LuIrF$_{6}$ [R-3, No. 148]
functional: BLYP
remark: doubtful
directionally averaged hole effective mass (harmonic mean): 4.259 m0

Sc$_{3}$In$_{2}$GaN$_{6}$ [P-3m1, No. 164]
functional: r2SCAN+rVV10
volume: 11.4 Å³/atom

In$_{2}$Ga$_{3}$As$_{4}$Sb [Cm, No. 8]
functional: HSE
calculated bandgap energy: 0.60 eV

MgSn$_{5}$ [P-62m, No. 189], uniaxial strain ε = +2.25% along [0001]
functional: r²SCAN
remark: without LO-TO splitting
highest Γ-point phonon frequency: 143 cm^-1

ZnAl2SnO6 [P-3m1]
functional: vdW-DF2
remark: without LO-TO splitting
highest Γ-point phonon frequency: 828 cm^-1

Sb$_{2}$OSTe [C2/m, No. 12]
functional: r2SCAN+D3(BJ)-ATM
formation energy: -0.61 eV atom⁻¹

Hf2Mn3Fe [R-3m], +1% uniaxial strain along [0001]
functional: GGA-PBEsol
volume: 13.6 Å³/atom

LiMgP [R-3m, No. 166]
functional: r2SCANh
calculated bandgap energy: 2.34 eV
measured: LiMgP (cubic MgAgAs type (C1b, half-Heusler), F-43m): band gap = 2.3 eV (powder, 300 K, UV-Vis diffuse reflectance)

Sr$_{5}$SSe$_{4}$ [I4/mmm, No. 139], under 3 GPa
functional: r²SCAN
remark: without LO-TO splitting
highest Γ-point phonon frequency: 249 cm^-1

TiMo$_{3}$S$_{2}$Se$_{6}$ [P3m1, No. 156]
functional: sX-LDA
near-Fermi-level density of states (DOS, window half-width ≈ 0.4 eV): 0.087 states/eV per atom

MgAl$_{2}$ZrO$_{6}$ [P-3m1, No. 164]
functional: r²SCAN
formation energy: -3.15 eV atom⁻¹

Mn$_{2}$CoPt [P4/mmm, No. 123]
functional: optB86b-vdW
magnetic moment per atom: 0.73 μB per atom

CaCuIn$_{5}$ [P4/mmm, No. 123]
functional: GGA-PBEsol
volume: 23.0 Å³/atom

Sb$_{4}$SeTe$_{5}$ [C2/m, No. 12]
functional: HISS
calculated bandgap energy: 0.00 eV

AlSnTe$_{3}$ [P-31m, No. 162], (0001)-plane biaxial strain: +1%
functional: LDA
remark: without LO-TO splitting
highest Γ-point phonon frequency: 274 cm^-1

Ti$_{3}$Si$_{4}$C$_{7}$ [R3m, No. 160], (10-10)-plane biaxial strain: +1%
functional: r²SCAN
lattice parameter c: 56.19 angstrom
ρ: 3.459 g/cm3
mean nearest-neighbour (NN) spacing: 1.935 angstrom
shortest Ti nearest-neighbour distance: 1.983 angstrom
largest Ti–ligand distance in the first coordination shell: 2.105 angstrom
perpendicular strain ε$_{⊥}$ along the (10-10) normal: -0.524 %

IrAu3 [I4/mmm]
functional: WC
calculated bandgap energy: 0.00 eV

Al$_{2}$Ga$_{2}$SbAs$_{3}$ [Pmm2, No. 25], (001)-plane biaxial strain: +0.75%
functional: HSE
remark: without LO-TO splitting
highest Γ-point phonon frequency: 375 cm^-1

Zn$_{4}$SSe$_{3}$ [I-42m, No. 121], uniaxial strain ε = -1% along [001]
functional: GGA-PBEsol
volume: 21.5 Å³/atom

AgScS$_{2}$ [P3m1, No. 156]
functional: PET-OMAD-S (machine-learned potential)
volume: 20.0 Å³/atom

KAuF$_{6}$ (potassium hexafluoroaurate) [R-3, No. 148]
functional: r2SCAN+D3(BJ)-ATM
remark: without LO-TO splitting
highest Γ-point phonon frequency: 625 cm^-1

RbKH$_{2}$I$_{4}$ [I222, No. 23]
functional: HSE
bulk modulus K: 9 GPa

Cd$_{3}$Hg$_{2}$Te$_{5}$ [R3m, No. 160]
functional: PBEsol0
calculated bandgap energy: 1.11 eV

Cd$_{3}$TiRh$_{4}$ [P4/mmm, No. 123]
functional: GGA-PBEsol
remark: without LO-TO splitting
highest Γ-point phonon frequency: 241 cm^-1